Calculated properties

Zn5Hg2Se7 (space group R3m) / Stillinger-Weber (force field) / V/N: 24.2 Å³/atom
MgZr2ScRu2 (space group P4mm) / DFT (r2SCAN) / V/N: 19.0 Å³/atom
α-CW₂ (space group P3̄m1, #164) / hybrid DFT (HSE06) / V/N: 12.4 Å³/atom
Ni₆IrCo (space group P4/mmm, #123) / MACE-MPA-0 (machine-learned potential) / V/N: 11.5 Å³/atom
Ga₂AlB₂P₅ (space group R3m, #160), -1% axial strain in the [0001] direction / PET-OMAD-S (machine-learned potential) / V/N: 16.5 Å³/atom
WTiIr2O8 (space group Cmm2) / DFT (LDA) / V/N: 10.5 Å³/atom
FeMn₂Si₂ (space group Immm, #71) / DFT-PBEsol / V/N: 11.9 Å³/atom
Ca₂Ag (space group I4/mcm, #140) / DFT-PBEsol / V/N: 29.7 Å³/atom
LiScPdGe (space group F4̄3m, #216) / DFT-PBEsol / V/N: 15.0 Å³/atom
Ba₂AlBiO₆ (space group Fm3̄m, #225) / DFT-PBEsol / V/N: 13.3 Å³/atom
HgZn4S3Se2 (space group Imm2), -1.2% biaxial strain in the (100) plane / PET-OMat-S (machine-learned potential) / V/N: 22.5 Å³/atom
Mg₃S₂Se (space group Cc, #9) / DFT-PBEsol / V/N: 23.7 Å³/atom
TiO₂ (titanium dioxide) (space group I4₁/amd, #141) / GFN1-xTB (tight binding) / V/N: 21.2 Å³/atom; vs lab value: TiO2 (P42/mnm): volume 10.38 Å³/atom (diffraction)
KYHfTiO₆ (space group F4̄3m, #216), at a pressure of 4 GPa / PET-MAD-S 1.6 (machine-learned potential) / V/N: 12.2 Å³/atom
Hf₃Ga₃Al₂ (space group Pmmm, #47) / rev-vdW-DF2 / V/N: 17.9 Å³/atom
In₄HgTe₃ (space group Fmmm, #69) / DFT-PBEsol / V/N: 28.9 Å³/atom
ordered MgS₀.₁₂₅Se₀.₈₇₅ (space group P3m1, #156) / DFT-PBEsol / V/N: 25.7 Å³/atom
NbCoNiAl (space group F-43m), -0.5% biaxial strain in the (001) plane / revTPSS / V/N: 12.9 Å³/atom
Cu6MnO8 (space group Fm-3m) / DFT-PBEsol / V/N: 9.6 Å³/atom
LaPtAuAl2 (space group P4/nmm) / PET-MAD-S 1.6 (machine-learned potential) / V/N: 20.2 Å³/atom
Sc₂GeSe₄ (space group P1̄, #2) / hybrid DFT (HSE06) / V/N: 24.3 Å³/atom
C8H4As2 (space group P21/c) / rVV10 / V/N: 14.9 Å³/atom
Sr2Zn3Ga4Pb (space group P-4m2) / PET-MAD-S 1.6 (machine-learned potential) / V/N: 21.9 Å³/atom
V₂GaC (space group P6₃/mmc, #194), ε_biax = +2% in the (0001) plane / DFT (r2SCAN) / V/N: 12.1 Å³/atom
GeSn₆C (space group R3m, #160), at a pressure of 4 GPa / DFT (r2SCAN) / V/N: 27.5 Å³/atom
high quartz (silica), +2.4% axial strain in the [0001] direction / DFT-PBEsol / V/N: 13.9 Å³/atom; vs lab value: unstrained SiO2 (P6222): volume 13.23 Å³/atom (diffraction)
Lu₄SbSe₃ (space group I4/mmm, #139) / MACE-MPA-0 (machine-learned potential) / V/N: 23.9 Å³/atom
La2Ir4GaSn3 (space group P-4m2) / r2SCAN+SOC / V/N: 21.2 Å³/atom
CaSr₂RhO₅ (space group Immm, #71) / PET-MAD-S 1.6 (machine-learned potential) / V/N: 14.2 Å³/atom
Nb2RuCo3 (space group R-3m) / DFT (r2SCAN) / V/N: 13.2 Å³/atom
Ba₂SrY₃Ag₃Sn₃ (space group Imm2, #44) / SevenNet-0 (machine-learned potential) / V/N: 30.2 Å³/atom
Co4N (space group Pm-3m), -2% uniaxial strain along [001] / DFT-PBEsol / V/N: 9.8 Å³/atom